DFT results

brannerite-type MnV2O6 [C2/m], at 300 K by r2SCAN+U -> lattice thermal conductivity (κl) along [100] 3.3 W m⁻¹ K⁻¹, LTC along the b-axis 6.3 W m⁻¹ K⁻¹, phonon thermal conductivity parallel to c 3.1 W m⁻¹ K⁻¹
antifluorite Li2Te by r2SCAN -> volume per atom 23.0 Å³ per atom; vs observed: volume 22.93 Å³/atom (diffraction)
CaBa2O3 [P-3m1, No. 164], electron transport by r2SCAN+SOC -> thermopower S with 1e+18 carriers/cm³ at 300 K -523 μV K⁻¹, thermopower S with 1e+19 carriers/cm³ at 300 K -326 μV K⁻¹, thermopower S with 1e+20 carriers/cm³ at 300 K -146 μV K⁻¹, thermopower S with 1e+21 carriers/cm³ at 300 K -38 μV K⁻¹
Ca5Sb3F [I4/mcm, No. 140], hole-type charge carriers by HSE06+SOC -> (S²σ/τ)_max at T = 300 K 2.8 ×10¹⁰ W/(m K² s), (S²σ/τ)_max at T = 600 K 9.8 ×10¹⁰ W/(m K² s), (S²σ/τ)_max at T = 900 K 19 ×10¹⁰ W/(m K² s)